Calculated properties

With r2SCAN+rVV10, we obtain for C16H10BrFO (P-1) an effective mass m<sub>n</sub>* for electrons 28° away from [101] of 11 m0, an effective mass m<sub>n</sub>* for electrons 8° away from [1−1−1] of 24 m0 and an effective mass m<sub>n</sub>* for electrons 17° away from [110] of 31 m0.

Calculations on HfCrZn<sub>11</sub> (C2/m, no. 12) with r²SCAN yield a formation energy per atom of -0.1 eV/atom.

Calculations on CsRbCu<sub>2</sub>Se<sub>2</sub> (P2<sub>1</sub>/m, no. 11) with HSE yield a computed bandgap energy of 2.6 eV.

With r²SCAN, we obtain for LuCoSn (Pnma, no. 62) a number of 5d electrons per lutetium atom in filled states of 2.3, a centroid of the occupied Lu 5d PDOS (E<sub>F</sub> = 0) of -2.47 eV, a number of 4f electrons per lutetium atom in filled states of 14, a centroid of the occupied Lu 4f PDOS (E<sub>F</sub> = 0) of -4.93 eV, a number of 3d electrons per cobalt atom in filled states of 7.8 and a centroid of the occupied Co 3d PDOS (E<sub>F</sub> = 0) of -2.08 eV.

Calculations on Sc<sub>4</sub>CN (P2/m, no. 10) with r²SCAN yield a net spin moment of 0.0 μB/atom.

Calculations on Mn<sub>3</sub>PtTe<sub>8</sub> (R-3m, no. 166) with r2SCAN+rVV10 yield a DOS at the Fermi level of 0.40 per eV per atom.

With r²SCAN, we obtain for Ni<sub>3</sub>Bi<sub>2</sub> (Ibam, no. 72) a wavelength of the dip in R(λ) of 410 nm and a minimum reflectance of the dip of 41 %.

With r2SCAN+rVV10, we obtain for C6H6F4N2O3 (P21) a mean atomic volume of 10 Å³ per atom. As measured, it has a volume of 10.18 Å³/atom (150 K, diffraction).

Calculations on Ti3GaN (Pm-3m) with r²SCAN yield a main component V<sub>zz</sub> of the EFG tensor at Ti of -9.61 ×10²¹ V/m², an asymmetry parameter η of the Ti EFG tensor of 0.00, a magnitude of the Ti quadrupole coupling constant of 57.4 MHz, a highest pure quadrupole resonance frequency of titanium of 12.3 MHz, a main component V<sub>zz</sub> of the EFG tensor at Ga of 0.00 ×10²¹ V/m² and a main component V<sub>zz</sub> of the EFG tensor at N of 0.00 ×10²¹ V/m².

With r²SCAN, we obtain for Fr5TlF6 (C2/m) a hull distance of 22 meV/atom, a crystallographic density D<sub>x</sub> of 7.11 g/cm^3 and a ΔE<sub>f</sub> with SOC of -2.584 eV/atom.

With r2SCAN+rVV10, we obtain for KNaSe<sub>3</sub> (Cmc2<sub>1</sub>, no. 36) an energy separation between the two highest valence bands of 0.11 eV.

With r²SCAN, we obtain for Ag6AuIn (P-6m2) an average net Bader charge per Ag atom of -0.01 e, an average net Bader charge per Au atom of -0.37 e and an average net Bader charge per In atom of 0.44 e.